When rutile hafnium(IV) oxide (#136) (+3% (001) biaxial strain) is calculated with LDA, the mean atomic volume is 12.7 Å3/atom. As measured, unstrained HfO2 (P21/c) has a volume of 11.53 Å³/atom (diffraction).
When In2AlAs3 (Pm) (+2.4% uniaxial strain along [100]) is calculated with MACE-MPA-0 (machine-learned potential), the mean atomic volume is 27.6 Å3/atom.
When Sn$_6$SiO$_8$ (#186) (-1.6% (0001) biaxial strain) is calculated with PBEsol, the average electron effective mass is 0.33 m_e.
We ran PBEsol on ordered MnS$_{0.5}$Se$_{0.5}$ (#187) (uniaxial strain ∥ [1-100]: -2%) and found that its mean atomic volume is 15.6 Å3/atom.
We ran optB88-vdW on wurtzite copper monochloride (#186) and found that its mean atomic volume is 20.0 Å3/atom. Experimentally, it has a volume of 21.25 Å³/atom (diffraction).
When nickel monosilicide (NiSi) (#59) (+0.75% (001) biaxial strain) is calculated with PET-OMat-S (machine-learned potential), the frequency of the lowest Γ-point optical mode (negative values denote imaginary frequencies) is 179.8 1/cm.
We ran r²SCAN+D3(BJ)-ATM on Sn$_2$Ag$_3$Cu$_3$ (#99) (-4.5% (001) biaxial strain) and found that its average DOS within approximately ±0.2 eV of the Fermi level is 0.254 states/eV per atom.
We ran PBEsol on ordered Sn$_{0.3125}$Ge$_{0.6875}$ (#25) and found that its a-axis lattice constant is 4.208 Å, its unit-cell parameter b is 16.85 Å, its unit cell dimension c is 5.954 Å, its calculated density is 5.477 g/cm^3, its ⟨d$_{NN}$⟩ is 2.515 Å and its minimum distance from Sn to its nearest neighbors is 2.625 Å.